Computed values

1. Li2Pd3Pt9Cd2 in Fmm2: DFT-PBEsol volumetric mass density 16.18 g/cm^3, mean nearest-neighbour distance 2.708 Å, a 7.822 Å, b lattice parameter 7.845 Å, length of lattice vector c 15.48 Å, average distance from Pt to its 12 nearest neighbors 2.759 Å
2. RuIrPtNiAl4 in Pmmm: DFT-PBEsol volumetric mass density 10.40 g/cm^3, mean nearest-neighbour distance 2.534 Å, a 3.022 Å, b lattice parameter 5.812 Å, length of lattice vector c 5.956 Å, average distance from Pt to its 14 nearest neighbors 2.785 Å
3. Al5Ga3B2As10 in R3m: DFT-PBE volumetric mass density 4.209 g/cm^3, mean nearest-neighbour distance 2.371 Å, average distance from Ga to its 4 nearest neighbors 2.464 Å, average distance from Al to its 4 nearest neighbors 2.456 Å
4. Ag5AuInSn in I212121: DFT-PBEsol volumetric mass density 11.19 g/cm^3, mean nearest-neighbour distance 2.924 Å, a 5.876 Å, b lattice parameter 5.884 Å, length of lattice vector c 16.65 Å, average distance from Ag to its 12 nearest neighbors 2.941 Å
5. Cs2Se3 in Cmc21: DFT-PBEsol volumetric mass density 4.640 g/cm^3, mean nearest-neighbour distance 2.851 Å, a 7.742 Å, b lattice parameter 11.56 Å, length of lattice vector c 8.037 Å, average distance from Cs to its 7 nearest neighbors 3.627 Å; vs observed: a = 8.015, b = 11.406, c = 8.282 Å (diffraction, on the paper's own axes)
6. Ga2AlAs3 in Cc: DFT-r2SCAN volumetric mass density 4.749 g/cm^3, mean nearest-neighbour distance 2.452 Å, a 11.99 Å, b lattice parameter 6.925 Å, length of lattice vector c 7.708 Å, interaxial angle β in the conventional cell 121.2 degrees
7. Ta2MoN3 in R32: DFT-r2SCAN volumetric mass density 13.06 g/cm^3, mean nearest-neighbour distance 2.205 Å, a 5.066 Å, length of lattice vector c 8.578 Å, average distance from Mo to its 6 nearest neighbors 2.221 Å, average distance from Ta to its 6 nearest neighbors 2.208 Å
8. VTaO4 in Pmma: DFT-PBEsol volumetric mass density 4.606 g/cm^3, mean nearest-neighbour distance 1.859 Å, a 3.884 Å, b lattice parameter 6.140 Å, length of lattice vector c 8.946 Å, average distance from Ta to its 5 nearest neighbors 1.957 Å
9. Rb2KAsCl3F3 in Fmm2: DFT-r2SCAN volumetric mass density 2.953 g/cm^3, mean nearest-neighbour distance 2.477 Å, a 8.877 Å, b lattice parameter 10.99 Å, length of lattice vector c 10.33 Å, nearest-neighbor distance averaged over F atoms 1.946 Å
10. Co2IrAl3 in P-3m1: DFT-PBEsol volumetric mass density 8.965 g/cm^3, mean nearest-neighbour distance 2.465 Å, a 4.082 Å, length of lattice vector c 5.020 Å, average distance from Co to its 8 nearest neighbors 2.495 Å, average distance from Ir to its 8 nearest neighbors 2.521 Å
11. Zn3CdTe4 in P63mc: DFT-PBEsol volumetric mass density 5.786 g/cm^3, mean nearest-neighbour distance 2.651 Å, a 8.704 Å, length of lattice vector c 7.164 Å, average distance from Cd to its 4 nearest neighbors 2.788 Å, average distance from Zn to its 4 nearest neighbors 2.636 Å
12. La4HfTi3O14 in R-3m: DFT-PBEsol volumetric mass density 6.415 g/cm^3, mean nearest-neighbour distance 2.063 Å, a 7.392 Å, length of lattice vector c 18.08 Å, average distance from Hf to its 6 nearest neighbors 2.073 Å, average distance from Ti to its 6 nearest neighbors 1.985 Å
13. Al8Sb3As3Bi2 in Fmm2: DFT-PBE volumetric mass density 4.499 g/cm^3, mean nearest-neighbour distance 2.584 Å, a 8.608 Å, b lattice parameter 8.609 Å, length of lattice vector c 24.38 Å, average distance from Sb to its 4 nearest neighbors 2.682 Å
14. Sr4Al3GaGe4 in P-6m2: DFT-r2SCAN volumetric mass density 4.326 g/cm^3, mean nearest-neighbour distance 2.790 Å
15. Co3Cl5Br in Cm: rev-vdW-DF2 volumetric mass density 3.872 g/cm^3, mean nearest-neighbour distance 2.421 Å, a 15.39 Å, b lattice parameter 3.521 Å, length of lattice vector c 7.081 Å, interaxial angle β in the conventional cell 104.0 degrees
16. Mg5CdPb6O12 in I4mm: r2SCAN+rVV10 volumetric mass density 6.574 g/cm^3, mean nearest-neighbour distance 2.136 Å, a 5.664 Å, length of lattice vector c 26.29 Å, average distance from Cd to its 4 nearest neighbors 2.154 Å, average distance from Mg to its 4 nearest neighbors 2.004 Å
17. In4AlGaAs3Sb3 in Cm: DFT-PBE volumetric mass density 5.176 g/cm^3, mean nearest-neighbour distance 2.645 Å, a 22.98 Å, b lattice parameter 4.428 Å, length of lattice vector c 7.656 Å, interaxial angle β in the conventional cell 109.2 degrees
18. Zn5CdS6 in P31m: DFT-PBE volumetric mass density 4.146 g/cm^3, mean nearest-neighbour distance 2.371 Å, a 6.761 Å, length of lattice vector c 6.391 Å, average distance from Cd to its 4 nearest neighbors 2.547 Å, average distance from Zn to its 4 nearest neighbors 2.364 Å
19. ZrSi2N4 in Pm: DFT-PBEsol volumetric mass density 3.981 g/cm^3, mean nearest-neighbour distance 1.791 Å, a 7.755 Å, b lattice parameter 3.064 Å, length of lattice vector c 7.810 Å, interaxial angle β in the conventional cell 113.9 degrees
20. Cs2TlInI4 in P2/m: DFT-PBE volumetric mass density 4.348 g/cm^3, mean nearest-neighbour distance 3.670 Å, average distance from Tl to its 6 nearest neighbors 3.612 Å, average distance from In to its 6 nearest neighbors 3.598 Å
21. Y4O4BrCl3 in I4mm: DFT-PBE volumetric mass density 4.043 g/cm^3, mean nearest-neighbour distance 2.518 Å, a 5.391 Å, length of lattice vector c 17.13 Å, average distance from Cl to its 18 nearest neighbors 3.664 Å, average distance from Br to its 18 nearest neighbors 3.702 Å
22. CuAg2TeS3I in Cm: DFT-PBE volumetric mass density 5.155 g/cm^3, mean nearest-neighbour distance 2.445 Å, a 8.990 Å, b lattice parameter 7.619 Å, length of lattice vector c 5.945 Å, interaxial angle β in the conventional cell 94.59 degrees
23. Cd4Se3S in P-43m: DFT-PBE volumetric mass density 5.168 g/cm^3, mean nearest-neighbour distance 2.625 Å, a 6.135 Å, average distance from Se to its 4 nearest neighbors 2.679 Å, average distance from S to its 4 nearest neighbors 2.593 Å
24. La3YGe2I4 in Pm: PBE+D3(BJ) volumetric mass density 5.450 g/cm^3, mean nearest-neighbour distance 3.079 Å, a 7.569 Å, b lattice parameter 4.385 Å, length of lattice vector c 10.93 Å, interaxial angle β in the conventional cell 103.3 degrees
25. Pb3ZrHfSnO9 in Cm: DFT-PBEsol volumetric mass density 9.013 g/cm^3, mean nearest-neighbour distance 2.109 Å, a 10.22 Å, b lattice parameter 5.822 Å, length of lattice vector c 7.147 Å, interaxial angle β in the conventional cell 90.61 degrees
26. Cs4SnPb3Br12 in Im-3m: DFT-r2SCAN volumetric mass density 4.486 g/cm^3, mean nearest-neighbour distance 3.189 Å, a 11.82 Å, average distance from Pb to its 6 nearest neighbors 2.966 Å, average distance from Sn to its 6 nearest neighbors 2.923 Å
27. Te5Se3 in Pm-3m: DFT-PBEsol volumetric mass density 6.583 g/cm^3, mean nearest-neighbour distance 3.022 Å, a 6.043 Å, average distance from Te to its 6 nearest neighbors 3.022 Å, average distance from Se to its 6 nearest neighbors 3.022 Å
28. ScAl4GaN6 in Cm: DFT-PBEsol volumetric mass density 4.712 g/cm^3, mean nearest-neighbour distance 2.040 Å, a 15.27 Å, b lattice parameter 2.948 Å, length of lattice vector c 5.095 Å, interaxial angle β in the conventional cell 109.5 degrees
29. HfZrTi2O8 in C222: DFT-PBEsol volumetric mass density 5.389 g/cm^3, mean nearest-neighbour distance 1.979 Å, a 5.491 Å, b lattice parameter 10.09 Å, length of lattice vector c 5.492 Å, average distance from Ti to its 6 nearest neighbors 1.973 Å
30. Ga4Al2AsP5 in P1: DFT-r2SCAN volumetric mass density 3.760 g/cm^3, mean nearest-neighbour distance 2.368 Å, a 6.705 Å, b lattice parameter 6.706 Å, length of lattice vector c 7.463 Å, average distance from P to its 4 nearest neighbors 2.368 Å
31. CsRb3Br2I2 in I4mm: DFT-PBEsol volumetric mass density 4.296 g/cm^3, mean nearest-neighbour distance 3.649 Å, a 6.029 Å, length of lattice vector c 17.08 Å, average distance from Cs to its 14 nearest neighbors 3.954 Å, average distance from Rb to its 14 nearest neighbors 3.934 Å
32. GaAlAsP in I212121: DFT-r2SCAN volumetric mass density 3.898 g/cm^3, mean nearest-neighbour distance 2.392 Å, a 5.571 Å, b lattice parameter 5.571 Å, length of lattice vector c 11.12 Å, average distance from As to its 4 nearest neighbors 2.449 Å